First-principles data

At the PBEsol+U level, ScBi2FeO6 in R3 (+0.75% biaxial strain in the (0001) plane) (remark: not the ground state) shows a total magnetic moment per atom of 0.50 μB/atom.

According to DFT-PBEsol, LiMn2NaSe4 in Pm has a total magnetic moment per atom of 1.00 μB/atom.

According to DFT-PBEsol, Al2GaSb3 in Imm2 has a lattice parameter a of 4.355 angstrom, a lattice constant b of 13.05 angstrom, a cell length c of 6.143 angstrom, a calculated density of 4.652 g cm⁻³, an average nearest-neighbor distance of 2.656 angstrom and a shortest bond length from Al to its first coordination sphere of 2.668 angstrom.

At the MACE-MPA-0 (machine-learned potential) level, Ge4MoTi2Zr in C2/m shows a mean atomic volume of 17.7 Å3/atom.

At the HSE06@PBE level, Hf2O8SnZr in P1 shows a calculated direct band gap of 5.265 eV.

At the HSE06@PBE level, Ba2LaO6Ta in R-3 ((0001) biaxial strain, ε = +1.5%) shows a calculated energy gap of 5.19 eV.

According to DFT-PBEsol, elpasolite cesium silver bismuth bromide (uniaxial strain ε = -1.5% along [111]) has an average high-frequency dielectric constant of 5.495, a mean long-wavelength refractive index of 2.344 and an optical birefringence (extraordinary minus ordinary) of -0.004.

At the rev-vdW-DF2 level, SeSn2Te3 in P3m1 (in the Mo2SeTe3 lattice) shows a DOS near E_F (about ±0.2 eV) of 0.672 states/eV per atom.

According to DFT-r2SCAN, Ge5Si11 in Pm (+1% biaxial strain in the (001) plane, other dimensions held) has a directionally averaged hole effective mass (harmonic mean) of 0.172 m_0, an energy difference ΔE with respect to the unstrained lattice of 2.871 meV per atom and a mean in-plane stress σ_∥ (positive = tensile) of 2.248 GPa.

According to DFT-PBE, Pb6SSe2Te3 in C2 (remark: doubtful) has a directionally averaged hole effective mass (harmonic mean) of 0.148 m_0.

At the r²SCAN+D3(BJ) level, cubic CsPbF3 in Pm-3m shows a calculated direct band gap of 3.056 eV.

According to HSE06@PBE, silicon diselenide in C2 has a calculated energy gap of 2.32 eV. In the lab, SiSe2 (phase not stated) shows a band gap of 2.4 eV.

According to DFT (LDA), orthorhombic tridymite (SiO2) in C2221 (-1% uniaxial strain along [010]) has an energy difference ΔE with respect to the unstrained lattice of 0.311 meV per atom and a uniaxial stress (+ tensile, − compressive) of -0.757 GPa.

According to DFT-PBE, HfN6Zr5 in C2/m has a mean atomic volume of 12.1 Å3/atom.

According to PBE0@PBE, magnesium sulfide in P63mc has a calculated direct band gap of 5.083 eV.

At the DFT-PBEsol level, MoSi4W in C2/m (-4.5% biaxial (001) strain at constant perpendicular cell length) shows an average nearest-neighbor distance of 2.505 angstrom, a shortest bond length from Mo to its first coordination sphere of 2.509 angstrom and a distance from molybdenum to the furthest atom in its first coordination sphere of 2.552 angstrom.

At the PET-MAD-S 1.6 (machine-learned potential) level, GaMoTa2 in Fm-3m (remark: without LO-TO splitting) shows a highest phonon wavenumber at q = 0 (without LO–TO splitting) of 203 cm^-1.

At the rev-vdW-DF2 level, C3HfTaW in I4mm shows a DOS near E_F (about ±0.2 eV) of 0.349 states/eV per atom.

According to SevenNet-0 (machine-learned potential), HfLi2MoO6 in R-3 has a mean atomic volume of 11.1 Å3/atom.

According to PET-OMAD-S (machine-learned potential), Mo2Nb2W in R-3m has a mean atomic volume of 16.2 Å3/atom.

According to PET-OMat-S (machine-learned potential), Hf2Mo2N3 in R3m has an E_form of -0.61 eV per atom.

According to Stillinger-Weber (force field), S2SeZn3 in Cc has a mean atomic volume of 21.0 Å3/atom.

At the PET-OMat-S (machine-learned potential) level, CoFe in P-6m2 shows a mean atomic volume of 10.0 Å3/atom. In experiments on CoFe (Pm-3m), the volume is 11.66 Å³/atom (diffraction).

At the DFT-PBE level, HgZrNSb in P3m1 (remark: doubtful) shows a cell length c of 5.853 angstrom and a mean distance between the Zr site and its first-shell neighbors of 1.863 angstrom.